Simulation summary

Within PET-OMAD-S (machine-learned potential), Zr3NbC2N2 (Cmmm, orthorhombic) is found to have a volume of 11.8 Å³/atom.
Within TASK, Ba4H4At3Br (I4mm, tetragonal) is found to have a hole mass (harmonic mean over directions) of 0.746 m_e.
Within rVV10, Pt4Se3S5 (Pm) is found to have a shear modulus (Hill average) of 22.82 GPa, a Young's modulus (Hill average) of 59.25 GPa, a highest zone-centre vibration of the computed cell of 318.2 cm⁻¹, an energy of mixing from PtS2 and PtSe2 in the R-3m structure of 5.131 meV/atom and a Poisson's ratio (Hill average) of 0.298.
RbSbO2 (C2/c, monoclinic) (on the lattice of CsSbO2) was studied in r2SCAN meta-GGA, where its mean distance to the nearest neighbour equals 2.222 Å and its mean distance from the Rb site to its 6 nearest neighbours equals 3.209 Å.
Within DFT (PBEsol), Ca2C4N4SeS3 (P1) is found to have a bulk modulus of 31 GPa.
Mn2La2O3Te2 (Immm, orthorhombic) was studied in TASK, where its computed smallest direct gap equals 2.380 eV.
Within DFT (PBEsol), Sn2PbBeTe4 (P2/m, monoclinic) is found to have an elastic Debye temperature of 201.5 K.
InSeS (P2_1/c, monoclinic) was studied in r2SCAN+D3(BJ), where its computed band gap equals 1.66 eV.
Within MACE-MPA-0 (machine-learned potential), CuIrSr2 (R3m, rhombohedral) is found to have an elastic constant C44 of 4.97 GPa and a Poisson's ratio (Hill average) of 0.291.
Within GFN1-xTB (tight binding), ordered Si0.5Ge0.5 (P2_1, monoclinic) (-2% uniaxial strain along [100]) is found to have an energy relative to the unstrained cell of 3.442 meV/atom and a uniaxial stress, positive in tension of -2.598 GPa.
zinc-blende InP (F-43m) (+3.6% shear strain between [110] and [001]) was studied in DFT (PBEsol), where its energy relative to the unstrained cell equals 4.434 meV/atom and its shear stress equals 1.554 GPa.
Within HSE06 hybrid DFT, AgCu3Br4 (P-43m, cubic) is found to have a density of 5.066 g/cm³, a mean distance to the nearest neighbour of 2.522 Å, a lattice constant a of 5.873 Å, a mean distance from Cu to its 4 nearest neighbours of 2.497 Å and a mean distance from Ag to its 4 nearest neighbours of 2.693 Å.
ordered MgSb1.5As0.5 (C2, monoclinic) was studied in HSE06 hybrid DFT, where its computed band gap equals 1.35 eV.
HgPtTi (P4/nmm, tetragonal) was studied in MACE-MPA-0 (machine-learned potential) (remark: without LO-TO splitting), where its top optical phonon equals 184 cm-1.
InCu2 (Cmcm, orthorhombic) was studied in optB88-vdW (remark: doubtful), where its energy relative to the Fd-3m structure equals 50.33 meV/atom.
Ge4SSeTe2 (R3m) was studied in HISS, where its computed band gap equals 0.56 eV.
Within r2SCAN meta-GGA, SnNbTiC (P-3m1, trigonal) (on the lattice of TiNbGaC) is found to have a density of states within about 0.2 eV of the Fermi level of 0.394 states/eV per atom.
Within PET-OMAD-S (machine-learned potential), Al2PtSrSi (I4mm, tetragonal) (remark: without LO-TO splitting) is found to have a top optical phonon of 335 cm-1.
Within HSE06 hybrid DFT, MgBa2O2I2 (I4/mmm, tetragonal) is found to have a computed smallest direct gap of 4.686 eV.
Within DD-r2SCANH, 4H-carborundum (-1.5% biaxial strain in the (11-20) plane) is found to have a computed band gap of 3.34 eV. Measurements on unstrained SiC (4H, P63mc) find a band gap of 3.26 eV (indirect).
Within DFT (PBEsol), rubidium dibromoiodate (RbIBr2) (P6_3/mmc, hexagonal) is found to have a computed band gap of 1.94 eV.
Ruddlesden-Popper Sr2TiO4 (I4/mmm) (+3.6% shear strain between [110] and [001]) was studied in DFT (PBEsol) (remark: without LO-TO splitting), where its top optical phonon equals 558 cm-1. In experiments on unstrained Sr2TiO4 (I4/mmm), the highest zone-centre phonon is 578 cm⁻¹ (powder, Raman).
gallium(III) arsenate (GaAsO4) (I4_1/amd, tetragonal) was studied in DD-RSH-CAM, where its computed band gap equals 5.40 eV.
Within HSE06 hybrid DFT, MoNb4 (I4/m, tetragonal) (+1% biaxial strain in the (001) plane) is found to have a volume of 17.5 Å³/atom.
Within r2SCAN meta-GGA, La2SeSHF (P-6m2, hexagonal) (2 + 2 superlattice) is found to have a hole mass (harmonic mean over directions) of 1.805 m_e.
Within DFT-LDA, YRb3Cl6 (R-3, rhombohedral) is found to have a computed band gap of 5.05 eV.
Pt3Ti2ZrSi3 (P3m1, trigonal) (-1% biaxial strain in the (0001) plane) was studied in DFT (PBEsol), where its static permittivity equals 22.1.
Within rMS-RPBEl, platinum trifluoride (PtF3) (R-3c, rhombohedral) (remark: doubtful: it relaxed to a cell whose proportions differ from the given one's by over 8%) is found to have a computed band gap of 0.00 eV.
Within DFT (PBEsol), RhCsTe2 (R-3m, rhombohedral) is found to have a volume of 29.8 Å³/atom.
Within DFT (PBEsol), MgSr2As2 (Cmc2_1, orthorhombic) is found to have a volume of 28.0 Å³/atom.
Al5ScY4 (P4/mmm, tetragonal) was studied in DFT (PBEsol), where its density of states within about 0.2 eV of the Fermi level equals 0.378 states/eV per atom, its shear modulus (Hill average) equals 38.25 GPa, its Young's modulus (Hill average) equals 96.84 GPa, its elastic constant C11 equals 88.46 GPa, its elastic constant C12 equals 55.45 GPa and its elastic constant C13 equals 61.63 GPa.
Nb2AuC (R-3m) (+1.5% biaxial strain in the (10-10) plane) was studied in MACE-MPA-0 (machine-learned potential), where its energy relative to the unstrained cell equals 4.513 meV/atom and its mean in-plane stress, positive in tension equals 3.142 GPa.